First-principles data

compound & space group & case & theory & remark & volume per atom [Å³/atom] & experimental value \\
\hline
Pb₃Mg₂S₅ & C2/m & - & SevenNet-l3i5 (machine-learned potential) & - & 23.7 & - \\
dichromium carbide (Cr₂C) & I4/mcm & - & MACE-MPA-0 (machine-learned potential) & - & 8.7 & - \\
Sc₂CoIn₈ & P4/mmm & - & MACE-MPA-0 (machine-learned potential) & - & 22.3 & - \\
LiCaLuF₆ & P3 & - & DFT-PBEsol & - & 11.1 & - \\
tungstic oxide (WO₃) & P-42₁m & - & PET-OMAD-S (machine-learned potential) & - & 13.9 & WO3 (P21/c): volume = 13.24 Å³/atom (diffraction) \\
VGaO₂ & R-3m & - & DFT-PBEsol & - & 10.8 & - \\
TiFe₄Ir & F-43m & - & rVV10 & - & 12.6 & - \\
cubic perovskite potassium tantalum oxide & - & - & DFT-HSE06 & - & 12.7 & volume = 12.69 Å³/atom (298 K, diffraction) \\
RhCoCdAl & F-43m & - & DFT-r2SCAN & doubtful: the cells may be in different spin or electronic states, so their differences needn't come from the stated change & 14.0 & - \\
V₂Si₂O₇ & Fd-3m & - & DFT-r2SCAN & - & 8.6 & - \\
ordered Ta₀.₆₂₅Nb₀.₃₇₅N & Amm2 & - & MACE-MPA-0 (machine-learned potential) & - & 10.8 & - \\
calcium indium oxide (CaIn₂O₄) & R-3m & - & DFT (LDA) & - & 14.4 & - \\
Mg3SnSe4 & I-42m & - & DFT-PBEsol & - & 28.7 & - \\
CH₃SiNO & Pnma & under 2 GPa & r2SCAN+D3(BJ) & - & 10.6 & - \\
In4GaN5 & I-4 & - & DFT-r2SCAN & - & 14.7 & - \\
ordered SnCdSe₀.₂₅S₀.₂₅Te₁.₅ & P-1 & - & PET-MAD-S 1.6 (machine-learned potential) & - & 28.6 & - \\
La₃Mg₄Sc & P4/mmm & - & DFT-r2SCAN & - & 29.3 & - \\
MoPt₂Cu & I4/mmm & - & MACE-MPA-0 (machine-learned potential) & - & 14.5 & - \\
YCuC & P4₂/mmc & - & DFT-PBEsol & - & 15.4 & - \\
CH₃GeNO & Pnma & - & r2SCAN+rVV10 & - & 12.3 & - \\
K4Cu2AsSb & Amm2 & -3% uniaxial strain along [100] & DFT-PBEsol & - & 29.0 & - \\
Sn₂Si₄C₅Ge & Pmm2 & - & DFT-r2SCAN & - & 13.5 & - \\
HgRhF₆ & R-3 & - & DFT-r2SCAN & - & 14.0 & - \\
YAgSn & P63mc & - & SevenNet-0 (machine-learned potential) & - & 24.2 & - \\